Computed values

| Crystal | Space group | Case | Method | Remark | Result | lab value |
|---|---|---|---|---|---|---|
| Ca₂AsP₇ | P1 | - | GGA-PBEsol | - | cell volume per atom 23.0 A^3/atom | - |
| Ga₃PSb₂ | P3m1 | - | r²SCAN | - | lowest zone-center optical phonon frequency (negative if imaginary) 32.62 cm^-1 | - |
| zinc-blende CdS | F-43m | +1% biaxial strain in the (111) plane | PET-MAD-S 1.6 (machine-learned potential) | - | cell volume per atom 25.6 A^3/atom | unstrained CdS (F-43m): volume = 24.81 Å³/atom (diffraction) |
| rhombohedral perovskite AlLaO₃ | - | - | HSE06+BSE | - | index of refraction at 589 nm (excitons included) 2.158 | refractive index = 2 (at 1240 nm, spectroscopic ellipsometry) |
| PtSeSO₈ | Cm | -1.6% biaxial strain in the (010) plane | PET-OMat-S+D3(BJ) (machine-learned potential) | - | energy relative to the unstrained structure 1.149 meV/atom; mean biaxial stress (tension positive) -0.787 GPa | - |
| Mn₄BC | I422 | - | HISS | - | calculated band gap E_g 0.00 eV | - |
| Hg₄CdSeTe₄ | R3m | +4.5% biaxial strain in the (11-20) plane | Stillinger-Weber (force field) | - | lowest zone-center optical phonon frequency (negative if imaginary) 22.73 cm^-1 | - |
| Lu₃S₂ (lutetium sulfide) | R-3m | - | r²SCAN | - | lowest zone-center optical phonon frequency (negative if imaginary) 77.94 cm^-1 | - |
| CsGaTe2 | C2/c | on the lattice of CsGaSe2 | r²SCAN | - | average nearest-neighbour interatomic distance 2.884 angstrom; mean Te-site bond distance (CN = 2) 2.605 angstrom | - |
| Ga₂Al₂SbAs₃ | Pmm2 | - | LDA | without LO-TO splitting | highest optical phonon frequency at Γ 377 cm^-1 | - |
| PdCu₃ intermetallic | Cmcm | - | GGA-PBEsol | - | formation energy per atom -0.05 eV atom⁻¹ | - |
| BeCdHgSe₃ (beryllium cadmium mercury selenide) | Cm | - | TM | - | cell volume per atom 24.1 A^3/atom | - |